Simulation summary

When SrTe (Fm-3m) is measured, the smallest direct gap is 3.6 eV (optical spectroscopy). Calculations on CsCl-type SrTe with hybrid DFT (HSE06) yield a calculated electronic band gap of 1.1 eV.

Calculations on a (100) slab of CdSc2S4 thiospinel with r²SCAN+rVV10 yield a surface energy per unit area of 0.8 J m-2.